DFT results

We ran SevenNet-0+D3(BJ) (machine-learned potential) on a 2D slab of In<sub>2</sub>SeS (P-3m1, #164) (3L) and found that its cleaving energy is 0.31 J/m2.
We ran DFT (PBEsol) on neutral Ga on the P site (next to 1 Al and 3 Ga) in indium gallium aluminum phosphide InGaAlP<sub>3</sub> (P3m1, #156) (24-atom cell, chemical potentials of the pure elements) (remark: doubtful) and found that its formation energy E<sub>f</sub> is 2.32 eV.
We ran MACE-MPA-0 (machine-learned potential) on Sn<sub>2</sub>GeSi<sub>9</sub> (P31m, #157) and found that its E<sub>f</sub> is 0.08 eV/atom.
When a Sn atom occupying a Sb lattice site in ullmannite-type PdSbS (site fraction 1/8) is calculated with PET-OMAD-S (machine-learned potential), the ΔE<sub>sub</sub> is -0.42 eV.
When the lithium rhenium chloride Li<sub>2</sub>ReCl<sub>6</sub> (R-3, #148) is calculated with PBE+D3(BJ), the largest on-site spin moment is 2.198 μB.
We ran DFT (PBEsol) on a 2D slab of W<sub>2</sub>SeTe<sub>3</sub> (C2/m, #12) (layer number N = 1) (remark: doubtful) and found that its electron affinity (EA) is 3.47 eV.
When the gallium nitride GaN is calculated with PET-OMat-S (machine-learned potential), the average volume per atom is 11.8 Å³/atom. Measurements on GaN (P63mc) find a volume of 11.52 Å³/atom (diffraction).
We ran DFT (PBEsol) on Mg<sub>2</sub>Cl<sub>3</sub>Br(11-20) surface (P-6m2, #187) (film 4.3 angstroms in thickness) and found that its mean nearest-neighbour distance is 2.434 Å, its z<sub>max</sub> − z<sub>min</sub> of the slab's atomic positions is 3.542 Å and its minimum distance between any two atoms is 2.350 Å.
When a Bi atom occupying a W lattice site in niobium tungsten molybdenum selenide NbW<sub>2</sub>MoSe<sub>8</sub> (P-6m2, #187) (with 12.5% bismuth) is calculated with vdW-DF2, the electronic DOS in a window of about ±0.4 eV centered on the Fermi energy is 0.331 states/eV per atom.
When Heusler ZrCo<sub>2</sub>Sn(110) surface (Fm-3m, #225) (film 8.8 angstroms in thickness) is calculated with DFT (PBEsol), the E<sub>surf</sub> is 1.78 J/m2.
We ran DFT (PBE) on the (100) surface of Ag2CuSn (Pmn21) (9.2 Å film) and found that its calculated E<sub>g</sub> is 0.00 eV.
When intermetallic RhPd(110) surface (P4/mmm, #123) (film 7.7 angstroms in thickness) is calculated with SevenNet-0 (machine-learned potential), the E<sub>surf</sub> is 1.37 J/m2.
When a (0001) surface slab of vanadium silicide VSi<sub>2</sub> (about 8 Å thick, with niobium in place of the outermost vanadium) is calculated with DFT (PBE) (remark: doubtful), the calculated E<sub>g</sub> is 0.00 eV.
When the indium gallium nitride InGa<sub>2</sub>N<sub>3</sub> (Cmc2<sub>1</sub>, #36) is calculated with PET-MAD-S 1.6 (machine-learned potential), the average volume per atom is 12.6 Å³/atom.
When GaNbO4 (C2/m) is calculated with CHGNet 0.3.0 (machine-learned potential), the average volume per atom is 13.0 Å³/atom. Measurements on GaNbO4 (C2) find a volume of 12.59 Å³/atom (diffraction).
We ran RPBE on the (11-20) surface of Zn2SeTe (P3m1) (6.2 Å film) and found that its electron affinity (EA) is 3.22 eV.